Computed values

Al5InN6 (R3), V_Al^{×} center (site 2 of 3), 24-atom cell, from the pure elements; LAK (remark: doubtful: it includes the strain energy of another functional's geometry); formation energy 9.28 eV
Ga2In2SSe3 (R3m), V_Se^{×} center (site 3 of 3), 32-atom cell; PBE+D3(BJ); mean outward shift of the defect site's first shell of neighbours -0.266 Å; largest shift of a host atom 0.274 Å
Co2PdNi4 (C2/m); PBE; volume 11.7 Å³/atom
Al4CuRu (I422); PBEsol; formation energy -0.32 eV/atom
cubic K3Sb(110), 11.9 Å film; HSE06@PBE; computed band gap 0.87 eV; vs experiment: K3Sb (cubic, Fm-3m): band gap 1.4 eV (p-type photocathode)
InGaSe2 (Pm), sheet, 1 layer; LDA; ionization energy 6.15 eV
Pt3NiGe2Si2 (Pm); optB88-vdW; formation energy -0.45 eV/atom
marcasite-type RuSb2; HSE06; computed widest gap near the Fermi level 0.531 eV; computed gap between filled and empty levels 0.531 eV; vs experiment: band gap 0.29 eV (marcasite, single crystal, electrical resistivity)
Ge4S2SeTe (Pm), ultrathin sheet, 2 layers; HSE06@PBE; computed smallest direct gap 1.332 eV
CaPbMo2O8 (I-4), Cl substituting for O (site 1 of 2), 6.25% Cl; r²SCAN; net spin moment of the cell 1 μB; largest spin moment on one atom 0.400 μB
Ge (P43212), (001) surface, 9.0 Å film, hydrogen-capped; PBE; ionization energy 5.14 eV
Ni2InSb (Pmn21), (100) surface, 3.8 Å film; PBEsol; mean distance to the nearest neighbour 2.490 Å; distance between the film's outermost nuclei 3.299 Å; shortest distance between two atoms 2.475 Å